Simulation summary

crystal  space group  functional  remark  result  experiment
Tl3USn2S6  C2/m  HSE06  -  theoretical least direct gap 1.70 eV  -
Dy2O3 (dysprosia)  R-3c, rhombohedral  r²SCAN  4f levels left out  theoretical least direct gap 5.04 eV  Dy2O3 (Ia-3): band gap = 4.9 eV (optical edge)
RbHg2InTe4  I222  HSE06  -  theoretical least direct gap 2.01 eV; theoretical band gap with spin-orbit coupling 1.76 eV; theoretical least direct gap with spin-orbit coupling 1.76 eV  -
Br6 Ce1 K1 Rb1  P-31c, trigonal  HSE06  -  theoretical least direct gap 2.66 eV; theoretical band gap with spin-orbit coupling 2.53 eV  -
Ca2 O6 Rb3 Rh1  C2/m, monoclinic  HSE06  -  theoretical least direct gap 1.72 eV  -
C18H22N2O6  C2, monoclinic  HSE06  -  theoretical least direct gap 2.52 eV; theoretical band gap with spin-orbit coupling 2.41 eV  -
SrAgIrF6  P-31c  r²SCAN  -  theoretical least direct gap 2.32 eV; theoretical band gap with spin-orbit coupling 2.00 eV  -
Ag3 Br2 Cl6 Os1  C2/m, monoclinic  HSE06  -  theoretical least direct gap 0.63 eV  -
Cl1 O2 U1  Cmcm, orthorhombic  HSE06  -  theoretical least direct gap 3.28 eV  -
Br2 Cd1 F2 K2  I4/mmm, tetragonal  HSE06  -  theoretical least direct gap 4.75 eV; theoretical band gap with spin-orbit coupling 4.53 eV; theoretical least direct gap with spin-orbit coupling 4.58 eV  -
Lu2 Mg1 Se4  Fd-3m, cubic  HSE06  -  theoretical least direct gap 2.27 eV; theoretical band gap with spin-orbit coupling 2.10 eV; theoretical least direct gap with spin-orbit coupling 2.10 eV  -
Bi5 Cu1 S8  C2, monoclinic  HSE06  -  theoretical least direct gap 0.84 eV; theoretical band gap with spin-orbit coupling 0.32 eV; theoretical least direct gap with spin-orbit coupling 0.41 eV  -
AgB4O6F  C2  HSE06  -  theoretical least direct gap 5.51 eV; theoretical band gap with spin-orbit coupling 5.40 eV; theoretical least direct gap with spin-orbit coupling 5.40 eV  -
tolbachite (cupric chloride)  -  r2SCAN+U+rVV10  -  theoretical least direct gap 1.56 eV  -
C20H13N3S  P-1, triclinic  HSE06  -  theoretical least direct gap 3.17 eV; theoretical band gap with spin-orbit coupling 3.18 eV  -
Sr4MnN4  Pnma  r²SCAN  -  theoretical least direct gap 0.73 eV  -